Simulation summary

When the Ruddlesden-Popper phase Sr₃Ti₂O₇ (I4/mmm film, (001) orientation, biaxial strain of -1%, a ≤ b along the ideal Ruddlesden-Popper axes) is calculated with r2SCAN+rVV10 (remark: not checked against measurements), the length of lattice vector a is 3.852 Å, the unit-cell dimension b is 3.852 Å, the c-axis length is 20.430 Å, the cell volume divided by the number of formula units is 151.54 Å^3 and the mean bridging-anion bond angle between neighbouring octahedra is 178.6 °.

When yttrium-doped ZrO₂ in the polar Pca2_1 phase, Y on 6.25% of cation sites with compensating V_O on 1.56% of O sites ((111)-oriented film at 0% biaxial strain, single Zr₃₀Y₂O₆₃ special quasirandom structure) is calculated with PBEsol (remark: not checked against measurements), the unit-cell dimension a is 5.260 Å, the cell length b is 5.067 Å and the unit-cell parameter c is 5.105 Å.

We ran HSE06 on wurtzite AlN with Mg and Zr substituting for 25% and 25% of all cations, respectively, and occupying entire [0001] cation columns (supercell of Al₂₄Mg₁₂Zr₁₂N₄₈, σij = 0 for all components) (remark: not checked against measurements) and found that its unit-cell dimension a is 3.332 Å and its unit-cell parameter c is 4.975 Å.

We ran PBEsol on ZrN (Fm-3m) and found that its length of lattice vector a is 4.553 Å. Measurements on it find a = 4.577 Å (fcc).

We ran r2SCAN+rVV10 on sphalerite-structure GaN:(Li,Nb) with 12.5 at.% Li and 12.5 at.% Nb relative to all cations (stress-free, Ga₃₆Li₆Nb₆N₄₈ SQS supercell, one configuration) (remark: not checked against measurements) and found that its unit-cell dimension a is 4.539 Å.

We ran LDA on wurtzite Al0.67Sc0.33N with Zn on 12.5% of the cation sites and compensating vacancies on 4.17% of the N sites (stress-free, one quasi-random Al26Sc16Zn6N46 cell) (remark: not checked against measurements) and found that its unit-cell dimension a is 3.291 Å and its unit-cell parameter c is 4.867 Å.

When wurtzite-type Al₀.₆₇Sc₀.₃₃N with yttrium substituted on 8.33% of the cation sites ((0001)-oriented film at -1% biaxial strain, single Al₂₈Sc₁₆Y₄N₄₈ special quasirandom structure) is calculated with LDA (remark: not checked against measurements), the unit-cell dimension a is 3.277 Å and the unit-cell parameter c is 5.006 Å.

When BaTiO₃ (perovskite, 8 f.u.) with 1 Sc-for-Ti and 1 Ta-for-Ti substitutions (most stable configuration found, fully relaxed, monoclinic Cm, pseudocubic a ≤ b ≤ c) is calculated with PBEsol (remark: not checked against measurements), the length of lattice vector a is 4.004 Å, the unit-cell dimension b is 4.004 Å, the c-axis length is 4.057 Å, the cell volume divided by the number of formula units is 65.03 Å^3, the mean bridging-anion bond angle between neighbouring octahedra is 173.7 ° and the maximum deviation from 90° of the angles between lattice vectors is 0.1 °.

When rutile TiO2 ((111) film clamped to the lattice of IrO2, space group C2/m, the ideal rutile cell's axes a ≤ b) is calculated with r2SCAN+rVV10 (remark: not checked against measurements; its symmetry isn't settled), the length of lattice vector a is 4.549 Å, the unit-cell dimension b is 4.549 Å, the c-axis length is 2.986 Å, the cell volume divided by the number of formula units is 30.88 Å^3 and the maximum deviation from 90° of the angles between lattice vectors is 1.9 °.

When polar o-Hf₀.₅Zr₀.₅O₂ co-doped on the cation sublattice with Y (6.25%) and Ta (6.25%) (stress-free, Hf₁₄Zr₁₄Y₂Ta₂O₆₄ SQS supercell, one configuration) is calculated with HSE06 (remark: not checked against measurements), the unit-cell dimension a is 5.262 Å, the cell length b is 5.055 Å and the unit-cell parameter c is 5.082 Å.

When wurtzite-type Al₀.₇₅Sc₀.₂₅N with gallium substituted on 25% of the cation sites (stress-free, Al₂₄Sc₁₂Ga₁₂N₄₈ SQS supercell, one configuration) is calculated with r2SCAN+rVV10, the unit-cell dimension a is 3.232 Å and the unit-cell parameter c is 5.076 Å.

When wurtzite-type Al₀.₆₇Sc₀.₃₃N with lanthanum substituted on 4.17% of the cation sites (stress-free, Al₃₀Sc₁₆La₂N₄₈ SQS supercell, one configuration) is calculated with PBEsol (remark: not checked against measurements), the unit-cell dimension a is 3.304 Å and the unit-cell parameter c is 5.015 Å.

When Zr-substituted Pca2₁ HfO₂, 75% of cation sites (stress-free, Zr₂₄Hf₈O₆₄ SQS supercell, one configuration) is calculated with PBEsol, the unit-cell dimension a is 5.250 Å, the cell length b is 5.042 Å and the unit-cell parameter c is 5.063 Å.

When rock-salt ZnO doped with 66.7 at.% Mg (cation basis) (stress-free, Mg₃₂Zn₁₆O₄₈ SQS supercell, one configuration) is calculated with r2SCAN (remark: not checked against measurements), the unit-cell dimension a is 4.226 Å.

When wurtzite-type Al₀.₆₇Sc₀.₃₃N with yttrium substituted on 12.5% of the cation sites (stress-free, Al₂₆Sc₁₆Y₆N₄₈ SQS supercell, one configuration) is calculated with HSE06 (remark: not checked against measurements), the unit-cell dimension a is 3.368 Å and the unit-cell parameter c is 5.003 Å.

When Mg2Cu3Si (P63/mmc) is calculated with r2SCAN, the length of lattice vector a is 4.974 Å and the c-axis length is 7.820 Å. In experiments on it, a = 5, c = 7.87 Å (MgZn2 type (C14)).

We ran r2SCAN+rVV10 on perovskite SrTiO₃ with 6 Ti replaced by Zr in a supercell of 8 formula units (one SQS supercell relaxed to zero stress, P21 symmetry, pseudocubic a ≤ b ≤ c) (remark: not checked against measurements) and found that its length of lattice vector a is 4.049 Å, its unit-cell dimension b is 4.053 Å, its c-axis length is 4.062 Å, its cell volume divided by the number of formula units is 66.65 Å^3 and its mean bridging-anion bond angle between neighbouring octahedra is 159.1 °.

When w-AlN:B with B at 8.33% of cation sites, filling adjacent (0001) cation layers successively (supercell of Al₄₄B₄N₄₈, σij = 0 for all components) is calculated with r2SCAN+rVV10 (remark: not checked against measurements), the unit-cell dimension a is 3.071 Å and the unit-cell parameter c is 4.903 Å.

When ScPdGa (Pnma, orthorhombic) (cell setting with b < a < c) is calculated with r2SCAN, the length of lattice vector a is 6.301 Å, the unit cell dimension b is 4.366 Å and the c-axis length is 7.527 Å. In the lab, it shows a = 6.281, b = 4.358, c = 7.552 Å (X-ray diffraction, on the paper's own axes).

When L12 TaRh₃ is calculated with r2SCAN, the length of lattice vector a is 3.8649 Å. Measurements on it find a = 3.86 Å.

When rock salt GaN with Er on 25% of the cation sites (stress-free, one quasi-random Ga36Er12N48 cell) is calculated with LDA (remark: not checked against measurements), the unit-cell dimension a is 4.397 Å.

When rock-salt Al₀.₇₅Sc₀.₂₅N with 18.8% Hf substitution and 6.25% compensating cation vacancies (both per cation site) (stress-free, Al₂₄Sc₁₂Hf₉N₄₈ SQS supercell, one configuration) is calculated with r2SCAN+rVV10 (remark: not checked against measurements), the unit-cell dimension a is 4.293 Å.

We ran PBEsol on perovskite SrTiO₃ with 1 Sr replaced by Na and 1 O by F in a supercell of 8 formula units (most stable configuration found, fully relaxed, monoclinic Cm, pseudocubic a ≤ b ≤ c) (remark: not checked against measurements) and found that its length of lattice vector a is 3.888 Å, its unit-cell dimension b is 3.888 Å, its c-axis length is 3.892 Å, its cell volume divided by the number of formula units is 58.85 Å^3, its mean bridging-anion bond angle between neighbouring octahedra is 168.9 ° and its maximum deviation from 90° of the angles between lattice vectors is 0.1 °.

We ran r2SCAN on layered hexagonal (held flat) GaN with Gd on 16.7% of the cation sites (clamped to the wurtzite phase's (0001) plane at +2% biaxial strain, one quasi-random Ga40Gd8N48 cell) (remark: not checked against measurements) and found that its unit-cell dimension a is 3.364 Å and its unit-cell parameter c is 5.022 Å.